When ZrAuCuSn (space group Pmmm) is calculated with SCAN, the mean atomic volume is 18.0 A^3/atom.
When LiGaSeS (space group I212121, no. 24) is calculated with rev-vdW-DF2, the mean atomic volume is 21.9 A^3/atom.
We ran r2SCAN+SOC on TiNbMoP3 (space group R3) and found that its mean atomic volume is 15.2 A^3/atom.
We ran WC on HfAuCuZn (space group F-43m) and found that its mean atomic volume is 15.6 A^3/atom.
We ran DFT-PBEsol on Mg2Cd2Zn2Se5S (space group C2, no. 5) and found that its mean atomic volume is 24.8 A^3/atom.
When KLiHgTe2 (space group I-4m2) is calculated with WC, the mean atomic volume is 30.2 A^3/atom.
We ran r2SCAN+D3(BJ) on 2H-SnS2 (space group P-3m1, no. 164) and found that its mean atomic volume is 23.0 A^3/atom.
When LaZnGe (space group P6/mmm) is calculated with DFT-PBEsol, the mean atomic volume is 22.3 A^3/atom.
We ran DFT-PBEsol on MgGe2Zn4O7 (space group R3m, no. 160) and found that its mean atomic volume is 12.8 A^3/atom.
When SrCaMg4Si2Sn2 (space group Amm2) is calculated with DFT-PBEsol, the mean atomic volume is 24.2 A^3/atom.
We ran DFT-PBEsol on ordered Zr0.5Ti0.5SiO4 (space group Immm, no. 71) and found that its mean atomic volume is 9.7 A^3/atom.
When GaAlNAs (space group P2221) (+1% biaxial strain in the (010) plane) is calculated with DFT-PBEsol, the mean atomic volume is 16.1 A^3/atom.
We ran DFT-r2SCAN on ordered Mg0.25Cd0.75Te0.75Se0.25 (space group Pm, no. 6) and found that its mean atomic volume is 33.2 A^3/atom.
When In7P3As3Sb (space group R3m) is calculated with PET-MAD-S 1.6 (machine-learned potential), the mean atomic volume is 28.1 A^3/atom.
When Pt2CuIn (space group I4/mmm, no. 139) is calculated with DFT-r2SCAN, the mean atomic volume is 15.4 A^3/atom.
We ran DFT-PBEsol on LiCaCoH6 (space group F-43m, no. 216) (+1% biaxial strain in the (110) plane) and found that its mean atomic volume is 8.4 A^3/atom.
We ran r2SCAN+SOC on Y2SiTe (space group P4/mmm) and found that its mean atomic volume is 27.2 A^3/atom.
When KLi2SbSe4 (space group I-42m, no. 121) is calculated with r2SCAN+D3(BJ), the mean atomic volume is 26.6 A^3/atom.
We ran rVV10 on HfNbS2Te2 (space group P3m1) and found that its mean atomic volume is 25.6 A^3/atom.
We ran DFT-PBEsol on Sn5C3 (space group I-42m, no. 121) and found that its mean atomic volume is 19.7 A^3/atom.
When LiIn2SbS2 (space group I-4m2) is calculated with DFT-r2SCAN, the mean atomic volume is 26.5 A^3/atom.
When MgTiGa2 (space group P4/mmm, no. 123) is calculated with AM05, the mean atomic volume is 15.9 A^3/atom.
When wurtzite GaP (space group P63mc) (+0.8% uniaxial strain along [11-20]) is calculated with DFT-r2SCAN, the mean atomic volume is 20.3 A^3/atom. In experiments on unstrained GaP (F-43m), the volume is 20.24 Å³/atom (diffraction).
When zinc-blende MgSe is calculated with DFT-PBEsol, the mean atomic volume is 26.1 A^3/atom.
When CuGa3P2Te2 (space group P-4m2, no. 115) is calculated with DFT-HSE06, the mean atomic volume is 23.8 A^3/atom.
When TiMo5 (space group Cmmm, no. 65) is calculated with SevenNet-l3i5 (machine-learned potential), the mean atomic volume is 15.9 A^3/atom.
We ran DFT-PBEsol on CsPbBr3 (space group Cmcm) (+2.4% biaxial strain in the (010) plane) and found that its mean atomic volume is 37.3 A^3/atom. In the lab, unstrained CsPbBr3 (Pnma) shows a volume of 39.83 Å³/atom (diffraction).
When Ti3SnO8 (space group P-43m, no. 215) is calculated with HSE12s+SOC, the mean atomic volume is 9.5 A^3/atom.
When Pb3HgSe2Te2 (space group P3m1, no. 156) is calculated with PET-OMat-S (machine-learned potential), the mean atomic volume is 41.4 A^3/atom.
When V2Co3 (space group I4/mmm) is calculated with r2SCAN+rVV10, the mean atomic volume is 11.3 A^3/atom.
When La2Cd4Zn2GaSn (space group C222) is calculated with DFT-HSE06, the mean atomic volume is 24.0 A^3/atom.
When SrAgIn2 (space group R3m, no. 160) is calculated with r2SCAN+SOC, the mean atomic volume is 28.7 A^3/atom.